Calculated properties

We ran revPBE+D3 on Cd2ZnS2Se (P3m1) and found that its calculated bandgap is 1.15 eV.
We ran DFT-HSE06 on InGa2AlAs4 (Cm, #8) (-1.5% uniaxial strain along [001]) and found that its calculated bandgap is 1.53 eV.
Measurements on unstrained SiC (6H, P63mc) find a band gap of 3.05 eV (298 K). When SiC (Pmm2, #25) (+2.4% biaxial strain in the (010) plane, other dimensions held) is calculated with DFT-r2SCAN, the calculated bandgap is 0.00 eV.
When an isolated sheet of PbTe is calculated with DFT-HSE06, the calculated bandgap is 1.55 eV.
When SrAs2O6 (P-31m, #162) is calculated with HSE06@PBE, the calculated bandgap is 4.96 eV.
When Ta2NbGe6 (C222, #21) (+3% biaxial strain in the (010) plane, other dimensions held) is calculated with DFT-PBEsol, the calculated bandgap is 0.00 eV.
We ran DFT-PBE on Ga5AlN6 (Cm) (-2.4% biaxial strain in the (001) plane) and found that its calculated bandgap is 2.49 eV.
When SrMn2As2 (P-3m1, #164) (spins alternating (11-20) planes) is calculated with DFT-PBEsol, the calculated bandgap is 0.00 eV.
As measured, unstrained BN (hexagonal (α-BN), P63/mmc) has a band gap of 6.0 eV (approximate). We ran HSE06@PBE on h-BN (+0.75% biaxial strain in the (0001) plane) and found that its calculated bandgap is 4.75 eV.
We ran DFT-r2SCAN on Zr2CrB2 (P4/mbm) (remark: not the ground state) and found that its calculated bandgap is 0.00 eV.
When GaS (3-layer polytype, R3m) is measured, the band gap is 2.53 eV (nanostructure, optical). We ran revTPSS on GaS (R3m, #160) and found that its calculated bandgap is 1.51 eV.
We ran DFT-HSE06 on an isolated sheet of CdBr2 and found that its calculated bandgap is 4.64 eV.
We ran HSE06@PBE on YAlO3 (I4/mcm, #140) and found that its calculated bandgap is 5.50 eV.
We ran DFT (LDA) on AgAuCuSn (P3m1, #156) (-2% biaxial strain in the (0001) plane) and found that its calculated bandgap is 0.00 eV.
When In2GaP2As (P3m1, #156) is calculated with HSE06+D3(BJ), the calculated bandgap is 1.00 eV.
When MgCd2S3 (P63mc, #186) is calculated with DFT (LDA), the calculated bandgap is 1.37 eV.